DFT results

PBE predicts that Ti₃InO₆ in R3, no. 146 has a net spin moment of 0.30 μB/atom.

PBEsol predicts that CoNiSi4 in R-3m has a cell volume per atom of 12.6 A^3/atom.

LDA gives a sheet of Sc2SeTe2 in R3m (2 layers) (remark: doubtful) an ionization potential (IP) of 5.37 eV.

MACE-MPA-0 (machine-learned potential) gives a vanadium atom occupying a Nb lattice site (site 2 of 2) in ordered Ta₀.₂₅Nb₀.₇₅N in P6̄m2, no. 187 (1 out of 12) an energy of substitution of 0.87 eV.

PBE predicts that NaYBi (100) in I4/mmm, no. 139 (6.7 Å thick layer) has a work function of 3.24 eV.

SevenNet-0 (machine-learned potential) gives MgGeN₂ (112̄0) in P3m1, no. 156 (8.0 Å thick layer) an E_surf of 1.05 J/m^2.

r2SCAN+SOC gives ordered WGe₀.₅Si₁.₅ in Cmmm, no. 65 a density of states N(E) averaged over approximately EF ± 0.4 eV of 0.126 states/eV per atom.

PBEsol gives the neutral V_Ga defect (site 1 of 3) in ordered Ga₀.₆Al₀.₄N in Cm, no. 8 (30-atom supercell) a theoretical largest spacing between adjacent energy levels near the Fermi level of 1.811 eV and a theoretical energy gap between occupied and unoccupied states of 0.486 eV. In the lab, Ga0.6Al0.4N (alloy, wurtzite, P63mc) shows a band gap of 4.22 eV (film, 295 K, optical transmission).

PET-OMat-S (machine-learned potential) predicts that zinc-blende HgTe (110) (11.5 Å thick layer) has an E_surf of 0.10 J/m^2.

EAM (force field) gives η2-AlCu in C2/m, no. 12 a cell volume per atom of 13.4 A^3/atom. In experiments on it, the volume is 14.03 Å³/atom (diffraction).

PBEsol gives YCo₃NiB in P6/mmm, no. 191 a density of states N(E) averaged over approximately EF ± 0.4 eV of 1.241 states/eV per atom and an YNi₄B–YCo₄B mixing energy (P6/mmm endmembers as reference) of 9.743 meV/atom.

PET-OMAD-S (machine-learned potential) gives a neutral Hf vacancy in Hf2S in P63/mmc (24-atom cell, S-rich) a formation energy of 1.06 eV.

PET-MAD-S 1.6+D3(BJ) (machine-learned potential) predicts that a two-dimensional crystal of Bi₄SSe₃Te₂ in C2/m, no. 12 (1 ML) has a cleaving energy of 0.33 J/m^2.

MACE-MPA-0 (machine-learned potential) gives Ti₂HfCN₂ in P3̄m1, no. 164 a cell volume per atom of 10.5 A^3/atom.

RPBE predicts that ScInGaN₃ (112̄0) in P3m1, no. 156 (9.5 Å thick layer) (remark: doubtful: it includes the strain energy of another functional's geometry) has an E_surf of 1.66 J/m^2.

PBE+D3(BJ) gives the neutral V_W defect (site 2 of 2) in NbW₂MoS₈ in Pmm2, no. 25 (24-atom cell, chemical potentials of the pure elements) a formation energy of 6.66 eV.

PBE+D3(BJ) predicts that LiMg2Ga in Fm-3m has a theoretical band gap of 0.00 eV.

SevenNet-l3i5+D3(BJ) (machine-learned potential) predicts that the neutral V_O defect (3-fold site) in InScO₃ in P6₃/mmc, no. 194 (30-atom cell, chemical potentials of the pure elements) has a formation energy of 6.50 eV.

HSE06@PBE gives Li₂TaNbO₆ in R3, no. 146 a theoretical largest spacing between adjacent energy levels near the Fermi level of 5.463 eV and a theoretical energy gap between occupied and unoccupied states of 5.463 eV.

PBEsol predicts that cubic Heusler Mn₃Ga (110) (4.0 Å thick layer) (remark: not the ground state; doubtful) has a spin polarisation in the vicinity of the Fermi level of 0.65 % and a largest atomic spin magnetic moment of 2.192 Bohr magnetons.

PBEsol predicts that Y₂PBrCl₂ in Pmmm, no. 47 has an E_f of -1.73 eV atom⁻¹.

HSE06@PBE gives Sn₂SiGeO₈ in Pmmm, no. 47 a theoretical band gap of 2.98 eV.

PBEsol predicts that FeB-type ZrGe (100) (7.0 Å thick layer) has an average distance from each atom to its closest neighbor of 2.635 Å, a film thickness measured between the outermost atomic centers of 5.284 Å and a shortest interatomic contact of 2.591 Å.

MACE-MPA-0 (machine-learned potential) gives MgInAlO₄ (112̄0) in R3m, no. 160 (4.9 Å thick layer) an E_surf of 1.15 J/m^2.